Simulation summary

Calculations on MgLi2TiSe4 (space group I-4) with PBEsol yield a harmonic mean of the directional hole effective masses of 1.169 m_0, a polycrystalline shear modulus in the Voigt-Reuss-Hill approximation of 9.70 GPa, a polycrystalline Young's modulus (Hill) of 26.48 GPa, an elastic modulus C11 of 43.11 GPa, an elastic modulus C12 of 25.71 GPa and an elastic modulus C13 of 29.04 GPa. With rev-vdW-DF2, we obtain for 3R-MoS2 (space group R3m) (+3% strain along [0001], no Poisson relaxation) an energy difference ΔE with respect to the unstrained lattice of 1.508 meV per atom and a uniaxial stress (tension positive) of 1.091 GPa. Calculations on ZnAl2Se4 (space group I-42m) ((110) biaxial strain, ε∥ = +2%, ε⊥ = 0) with PBEsol yield a lowest Γ-point phonon frequency excluding acoustic modes (imaginary reported as negative) of 85.36 cm-1. Calculations on Zn2SiO4 phase III with r2SCAN yield an atomic volume of 12.4 Å^3/atom. When Zn2SiO4 (R-3) is measured, the volume is 12.46 Å³/atom (diffraction).